{"compound": "Ta₃SnSe₆Te₂", "space_group": "P3m1, no. 156", "system": "under an applied pressure of 4.5 GPa", "method": "N12-SX", "density of states N(E) averaged over approximately E_F ± 0.4 eV [states/eV per atom]": 0.410}
{"compound": "HgPdCs₂Br₆", "space_group": "I4/mmm, no. 139", "system": "-1% [100] uniaxial strain", "method": "evGW0@PBEsol", "calculated E_gap [eV]": 2.48}
{"compound": "cotunnite-type tin(II) chloride", "experimental value": "band gap = 3.9 eV", "method": "GW (G0W0@LDA)", "calculated minimum vertical band gap [eV]": 3.963}
{"compound": "MgPbS₂", "space_group": "P3m1, no. 156", "method": "optB86b-vdW", "calculated E_gap [eV]": 1.13}
{"compound": "Ruddlesden-Popper dibarium stannate", "space_group": "I4/mmm, no. 139", "system": "+2% [110] uniaxial strain", "experimental value": "unstrained Ba2SnO4 (I4/mmm): volume = 16.17 Å³/atom (diffraction)", "method": "LDA", "atomic volume [A^3/atom]": 16.0}
{"compound": "Zn₄S₂SeTe", "space_group": "C2, no. 5", "method": "AK13", "calculated E_gap [eV]": 2.75}
{"compound": "GaInAu₂Te₄", "space_group": "I-42m, no. 121", "method": "r²SCAN", "remark": "without LO-TO splitting", "highest optical phonon frequency at Γ [cm^-1]": 198}
{"compound": "SnAgGe₂Te₄", "space_group": "P2/m, no. 10", "system": "+1.5% [010] uniaxial strain", "method": "PBEsol", "atomic volume [A^3/atom]": 26.3}
{"compound": "AgCu₂Hf₃S₈", "space_group": "R-3m, no. 166", "method": "PBEsol", "formation energy [eV per atom]": -1.07}
{"compound": "Cd2WMoN4", "space_group": "P-6m2", "method": "PBEsol", "density of states N(E) averaged over approximately E_F ± 0.2 eV [states/eV per atom]": 0.123}
{"compound": "HgSn₃Pb₂Te₆", "space_group": "C2/m, no. 12", "method": "r²SCAN", "smallest first-neighbour distance of mercury [angstrom]": 3.152, "maximum distance from Hg to its first-shell neighbors [angstrom]": 3.294}
{"compound": "Ga₄AuAgPt₂", "space_group": "Pm, no. 6", "method": "HSE06", "calculated E_gap [eV]": 0.00}
{"compound": "Sc₂Sr₃O₇", "space_group": "I4/mmm, no. 139", "method": "SCAN+rVV10", "formation energy [eV per atom]": -3.12}
{"compound": "CoRuSc₄", "space_group": "P4/mmm, no. 123", "system": "(001) plane strained biaxially by +1.5%", "method": "PBEsol+SOC", "calculated E_gap [eV]": 0.00}
{"compound": "Ga₂Ir₂Ca", "space_group": "P4/mbm, no. 127", "method": "PET-MAD-S 1.6 (machine-learned potential)", "remark": "without LO-TO splitting", "highest optical phonon frequency at Γ [cm^-1]": 298}
{"compound": "L12 Rh₃Ta", "experimental value": "volume = 14.38 Å³/atom (diffraction)", "method": "sX-LDA", "atomic volume [A^3/atom]": 13.9}